Crystal & Space group & Case & Method & Average volume per atom [Å³/atom] & experiment \\
\hline
hcp elemental magnesium & - & at 6 GPa & MEAM (force field) & 21 & Mg (P63/mmc) at ambient pressure: volume = 23.79 Å³/atom (diffraction) \\
niobium(III) nitride (NbN) & P-62m & - & r²SCAN & 11 & NbN (Fm-3m): volume = 10.47 Å³/atom (diffraction) \\
antifluorite Li2Te & Fm-3m & at 1.5 GPa & WC & 22 & Li2Te (Fm-3m) at ambient pressure: volume = 22.93 Å³/atom (diffraction) \\
CaF2-type nickel disilicide & - & at 4 GPa & GFN1-xTB (tight binding) & 14 & NiSi2 (Fm-3m) at ambient pressure: volume = 13.17 Å³/atom (diffraction) \\
ScCu2Si2 & I4/mmm & - & PBEsol & 14 & - \\
rock-salt titanium(III) nitride & - & at 10 GPa & r²SCAN & 9 & TiN (Fm-3m) at ambient pressure: volume = 9.49 Å³/atom (diffraction) \\
zinc-blende AlAs & F-43m & +1% biaxial strain in the (111) plane & PET-MAD-S 1.6+D3(BJ) (machine-learned potential) & 23 & unstrained AlAs (F-43m): volume = 22.67 Å³/atom (diffraction) \\
delta-TiH2 & Fm-3m & - & SCAN & 7 & volume = 7.25 Å³/atom (diffraction) \\